Calculated properties

crystal; space group; case; method; remark; electron affinity [eV]; measured
Cd2ZnSeTe2(100) surface; I-4m2; thickness t = 8.8 Å; rVV10; -; 4.21; -
CaMgSbI; -; freestanding sheet; PBEsol+D3(BJ); -; 3.73; -
Cs2Cd2OSe2; C2/m; (010) surface, 10.8 Å film; HSE06; -; 2.41; -
TiS2; C2/m; sheet, 2 layers; HSE06+D3(BJ); doubtful: this k-mesh is coarse for a metal; 5.61; -
TlAuI6(110) surface; C2/m; thickness t = 12.9 Å; PBEsol; -; 5.15; -
Hf3PtS8; P2/m; freestanding sheet, 2-layer; r2SCAN; -; 5.13; -
In2ZrF6(010) surface; C2/m; thickness t = 7.7 Å; PBEsol; -; 3.47; -
MgGa2GeO6; C2/c; (110) surface, 12.9 Å film; HSE06; -; 4.37; -
LuInI6; C2; freestanding sheet, 2-layer; r²SCAN+D3(BJ); -; 4.59; -
CsYHgSe3(110) surface; Cmcm; thickness t = 4.1 Å; PBEsol; -; 3.11; -
Tl2CdGeSe4; I-42m; (001) surface, 6.7 Å film; PBEsol; -; 5.28; -
InAl2Sb3; C2; (100) surface, 13.3 Å film; MS-PBEl; -; 3.87; -
wurtzite CdO(11-20) surface; -; thickness t = 5.4 Å; r2SCAN; -; 4.77; -
Pb2SnS3; -; film, in (100) orientation,, approx. thickness: 8 Å, orientation: {110} (parent cubic basis), substitution: Cd for outermost Pb; HISS+SOC; -; 3.90; -
FrCdP(100) surface; P4/nmm; thickness t = 6.7 Å; HSE06; -; 2.57; -
SrAl2Ge2O8(10-11) surface; P-3; thickness t = 11.9 Å; r2SCAN; -; 3.58; -
AuAsO3(100) surface; C2/m; thickness t = 4.8 Å; HISS+SOC; -; 4.41; -
B2PSb(11-20) surface; R3m; thickness t = 3.5 Å; PBEsol; -; 4.25; -
Na2AgCl3; I4/mmm; (001) surface, 8.3 Å film; AM05; -; 2.27; -
KNaPdS2; Cmc21; (010) surface, 5.5 Å film; HSE06; -; 1.43; -
Rb3CoH6; Fm-3m; (110) surface, 6.0 Å film; r2SCAN; -; 0.92; -
CdSiP2; I-42d; (110) surface, 18.0 Å film; r2SCAN; -; 4.34; -
Mg2CdSe3(010) surface; Cc; thickness t = 19.0 Å; TASK; -; 2.80; -
RbNaPb2As2; P3m1; (11-20) surface, 8.5 Å film; r2SCAN; -; 3.02; -
CuGeO3(010) surface; P2_1/c; thickness t = 13.5 Å; HSE06; -; 5.03; -
TeO3; -; N substituting for O in a sheet, 1 in 24; HSEsol; -; 6.65; -
AsS2; C2; freestanding sheet, 2-layer; optB86b-vdW; doubtful: the cells may differ in a second way, such as a distortion that only some of them made, so their differences needn't come from the stated change; 3.71; -
InGaS2(001) surface; C2/c; thickness t = 11.9 Å; HSE06; -; 3.52; -
SnWMoS6; Cm; sheet, 1 layer; rVV10; -; 5.67; -
Eu2H3Br(11-20) surface; P-3m1; thickness t = 4.0 Å; r2SCAN; -; 1.83; -
alpha-SnSe; -; freestanding sheet, 3-layer; HSE06; -; 3.45; SnSe (orthorhombic (GeS-type, Pnma)): electron affinity 4.03 eV ((100) face, photoemission plus optical absorption)
Ba2Cu2O3(100) surface; C2/m; thickness t = 19.4 Å; r²SCAN+D4; -; 1.35; -